At the MACE-MPA-0 (machine-learned potential) level, Ni$_{6}$ZnAlC$_{2}$ (P4/mmm, tetragonal) shows a V/N of 10.6 Å^3/atom.

According to PBE, In$_{2}$AuCl$_{3}$ (P$\bar{3}$m1, trigonal) (external pressure of 1.5 GPa) has a V/N of 27.3 Å^3/atom.

According to PBEsol+D3(BJ), orthorhombic BaI2 (Pnma) has a V/N of 38.5 Å^3/atom. As measured, it has a volume of 42.18 Å³/atom (diffraction).

According to PBE, HfZr$_{3}$Ti$_{2}$N$_{6}$ (Amm2, orthorhombic) has a V/N of 11.4 Å^3/atom.